First-principles data

When WS3 in Pbcn (at 1 GPa) is calculated with HSE06+D3(BJ), the theoretical lowest direct band-gap energy E_dir is 1.289 eV. We ran TPSS on 4H-Ge in P63/mmc (+4.5% shear strain between [11-20] and [1-100]) and found that its strain energy per atom is 6.915 meV atom⁻¹ and its shear stress component is 2.064 GPa. We ran SevenNet-l3i5 (machine-learned potential) on La4Pt2Pd2As3P in Cm (ordered variant in Cm) and found that its S-wave velocity of the polycrystalline material is 1.903 km/s and its Debye temperature from elastic constants is 225.9 K. We ran optB88-vdW on Au2SiTe3 in Cm (remark: doubtful: it includes the strain energy of another functional's geometry) and found that its ΔEf is 0.1 eV per atom. When Mg6CuGa in Amm2 is calculated with r²SCAN, the longest Ga bond length in the first coordination shell is 3.118 Å. When CuAlSTe in I212121 is calculated with r²SCAN0, the theoretical lowest direct band-gap energy E_dir is 2.628 eV. We ran PBE0 on marcasite iron disulfide in Pnnm and found that its theoretical lowest direct band-gap energy E_dir is 3.503 eV. Measurements on Sr (Fm-3m) find a volume of 56.32 Å³/atom (diffraction). We ran vdW-DF2 on bcc strontium and found that its mean atomic volume is 51 Å^3/atom.